Computed values

Within HSE06, LiTl2AuF6 (space group I4/mmm) is found to have a calculated minimum direct energy gap of 2.89 eV, a mass density of 7.38 g/cm³ and a signed distance to the hull of all other phases (positive above) of 179 meV/atom.
KNaPtAs2 (space group P-1, #2) was studied in HSE06, where its calculated minimum direct energy gap equals 1.45 eV.
RbTaN2 (space group R-3m, #166) was studied in HSE06, where its calculated minimum direct energy gap equals 2.79 eV. Experimentally, RbTaN2 (Pbca) has a band gap of 2.5 eV (powder, diffuse reflectance).
Within r2SCAN, KCaBiI6 (space group C2, #5) is found to have a calculated minimum direct energy gap of 3.40 eV.
Within r2SCAN, CoZrF7 (space group Cmcm, #63) is found to have a calculated minimum direct energy gap of 1.59 eV.
Within r2SCAN+U, Cs3MnF5 (space group P63/mcm, #193) is found to have a calculated minimum direct energy gap of 4.65 eV.
Within HSE06, KNaMgH4 (space group I4mm, #107) is found to have a calculated minimum direct energy gap of 4.69 eV, a mass density of 1.52 g/cm³ and a signed distance to the hull of all other phases (positive above) of 35 meV/atom.
Be3(SO4)2Cl2 (space group I-4) was studied in HSE06, where its calculated minimum direct energy gap equals 8.32 eV, its mass density equals 2.31 g/cm³ and its signed distance to the hull of all other phases (positive above) equals 34 meV/atom.
Within r2SCAN, LaSbOSe2 (space group P21/m, #11) is found to have a calculated minimum direct energy gap of 0.25 eV. Experimentally, LaSbOSe2 (P4/nmm) has a band gap of 1.0 eV (powder, diffuse reflectance).
CaBi2S4 (space group R-3m, #166) was studied in HSE06, where its calculated minimum direct energy gap equals 2.04 eV.
Li2MnTeSe (space group I212121, #24) was studied in HSE06, where its calculated minimum direct energy gap equals 3.21 eV.
Within HSE06, CsKFe4O7 (space group P63mc, #186) is found to have a calculated minimum direct energy gap of 3.70 eV and a mass density of 4.15 g/cm³.
Ba2TeO3 (space group Imm2) was studied in HSE06, where its calculated minimum direct energy gap equals 1.35 eV.
Within HSE06, Na4Ag6Hg2S7 (space group Fmm2, #42) is found to have a calculated minimum direct energy gap of 1.66 eV.
CoMnS2 (space group Pmc21, #26) was studied in HSE06, where its calculated minimum direct energy gap equals 2.53 eV.
Within r2SCAN+rVV10, MnO(OH) (manganese(III) oxyhydroxide) (space group P21, #4) is found to have a calculated minimum direct energy gap of 1.03 eV.
Within r2SCAN+U, MnTcO3 (space group Pnma, #62) is found to have a calculated minimum direct energy gap of 0.90 eV.
Within HSE06, K3TaS4 (space group I-43m, #217) is found to have a calculated minimum direct energy gap of 3.51 eV, a mass density of 2.96 g/cm³ and a signed distance to the hull of all other phases (positive above) of 35 meV/atom.
TlBr (thallous bromide) (space group P212121, #19) was studied in HSE06, where its calculated minimum direct energy gap equals 3.07 eV. As measured, TlBr (Pm-3m) has a smallest direct gap of 3.02 eV.
Within HSE06, CaVO2 (space group R-3m, #166) is found to have a calculated minimum direct energy gap of 3.32 eV.
Within HSE06, DyBO3 (dysprosium orthoborate) (space group Ama2, #40) (remark: 4f levels left out) is found to have a calculated minimum direct energy gap of 7.04 eV.
Within HSE06, Li(NH3)Cl (monoamminelithium chloride) (space group P21, #4) is found to have a calculated minimum direct energy gap of 6.51 eV.
Within r2SCAN, Ba2CdSi2O7 (space group P-421m, #113) is found to have a calculated minimum direct energy gap of 4.31 eV.
Within HSE06, Tl4TeO5 (space group P-1, #2) is found to have a calculated minimum direct energy gap of 1.82 eV.